| compound | space group | theory | result | lab value |
|---|---|---|---|---|
| ZrSnSe3 | P3m1, trigonal | r2SCAN+rVV10 | formation energy -1.09 eV/atom | - |
| Cs2SiTe3 | C2/m, monoclinic | DFT (r2SCAN) | net magnetic moment 0.00 μB/atom | - |
| ZnFeVO4 | Imma, orthorhombic | r2SCAN+U | largest atomic moment 3.98 μB; magnetisation 0.47 T; lead of parallel spins over the best other order -67 meV per magnetic atom | - |
| KMn2Zn2As3 | Pmmm, orthorhombic | DFT (r2SCAN) | volume 21.8 Å³/atom | - |
| Sr2CoO3Cl | I4mm | r2SCAN+U | formation energy -2.39 eV/atom | - |
| Mo2Ru6H3 | P-3m1, trigonal | DFT-PBE | net magnetic moment 0.00 μB/atom | - |
| CaO2 | P6/mmm, hexagonal | DFT-PBE | volume 11.9 Å³/atom | - |
| Bi2GeO5 | Cmc21 | r2SCAN+rVV10 | volume 14.3 Å³/atom | volume 14.46 Å³/atom (diffraction) |